Li5NCl2 (R-3m), +1.5% uniaxial strain along [1-100]; DFT (r2SCAN); min. optical phonon freq. at Γ (imag. as negative) 102.3 1/cm; ε∞ (isotropic average) 3.379; orientationally averaged refractive index in the long-wavelength limit 1.838
FePt₂Ni₉ (Cmmm), (001) in-plane biaxial strain of +3%; EAM (force field); energy relative to the unstrained structure 9.536 meV per atom; average in-plane normal stress (+ tensile, − compressive) 4.029 GPa
BaPb2Sn3O9 (P4/mmm); SCAN; electron effective mass m* 0.25 m0
GeSiO₄ (Pmn2₁); DFT-PBEsol; unit cell dimension a 2.782 Å; lattice parameter b 8.656 Å; lattice parameter c 4.304 Å; ρ 5.277 g/cm^3; average nearest-neighbour interatomic distance 1.814 Å
Na₂Pt (P6₃/mmc), +1.5% biaxial (101̄0) strain at constant perpendicular cell length; DFT-PBE; energy relative to the unstrained structure 1.395 meV per atom; average in-plane normal stress (+ tensile, − compressive) 0.881 GPa
wurtzite InN (P63mc); vdW-DF-cx; mean atomic volume 16.1 A^3/atom; vs experiment: volume 15.39 Å³/atom (diffraction)
GePb₃C₃Sn (R3m); TPSS; DOS within ~0.2 eV of EF 0.380 states/eV per atom
BiAlO₃ (P4mm); GW (G0W0 from PBE); calculated band gap 2.84 eV
MnP-type FeP (Pnma), -1.5% biaxial strain in the (001) plane, other dimensions held; DFT-PBE; average nearest-neighbour interatomic distance 2.211 Å; shortest P nearest-neighbour distance 2.211 Å; maximum first-shell bond length around phosphorus 2.562 Å
Ba₂OTe (P3m1), under 3 GPa; SevenNet-0 (machine-learned potential) (remark: without LO-TO splitting); ω_max(Γ) 326 1/cm
Hf₄Ta₂CN₅ (P3̄m1); PET-OMAD-S (machine-learned potential); mean atomic volume 11.2 A^3/atom
Sb₄NBr (P3m1), in the unit cell of Sb₄NI; DFT-PBE; calculated band gap 0.00 eV
In₂GaPSb₂ (I4̄m2); DFT (r2SCAN); mean atomic volume 29.8 A^3/atom
layered α-lithium aluminate, +0.5% [0001] uniaxial strain; DFT-PBEsol (remark: without LO-TO splitting); ω_max(Γ) 714 1/cm
ScIn₂AlO₆ (Cm), +1% [100] uniaxial strain; DFT-PBE (remark: doubtful); mh* (harmonic average over directions) 2.832 m0
Li₂AgPb (F4̄3m); DFT (LDA); ΔEf -0.33 eV atom⁻¹
MgCuZn₂O₄ (Cm); DFT-PBEsol; ΔEf -1.50 eV atom⁻¹
stannite CFTS; DFT (r2SCAN) (remark: doubtful: it includes the strain energy of another functional's geometry); ΔEf -0.49 eV atom⁻¹; vs experiment: formation enthalpy -417.3 kJ/mol (298.15 K, calorimetry of reaction from binary sulfides)
Ga5AlN5P (Cm), -0.5% uniaxial strain along [010]; r2SCAN+rVV10; mean atomic volume 12.4 A^3/atom
Sb₂O₂ClBr, freestanding sheet, uniaxial strain of +2.4% in the sheet plane, transverse to the shortest primitive vector; DFT (LDA); electron effective mass m* 0.25 m0
Pb₂HfRuO₆ (I4/m), (110) in-plane biaxial strain of -1.2%; DFT-PBEsol; DOS within ~0.2 eV of EF 0.304 states/eV per atom; spin polarization P close to the Fermi level -79.72 %; maximum site-projected spin moment 1.343 Bohr magnetons; energy relative to the unstrained structure 5.142 meV per atom; average in-plane normal stress (+ tensile, − compressive) -5.165 GPa
Nb₃V₂CN₄ (Amm2); PET-MAD-S 1.6 (machine-learned potential); min. optical phonon freq. at Γ (imag. as negative) 107.9 1/cm
Y3TiO6 (P-62m), -1% biaxial strain in the (0001) plane; r2SCAN+rVV10; DOS within ~0.2 eV of EF 0.412 states/eV per atom; spin polarization P close to the Fermi level 83.99 %; maximum site-projected spin moment 0.682 Bohr magnetons
CuInAsCl (I2₁2₁2₁); DFT (LDA); ΔEf -0.29 eV atom⁻¹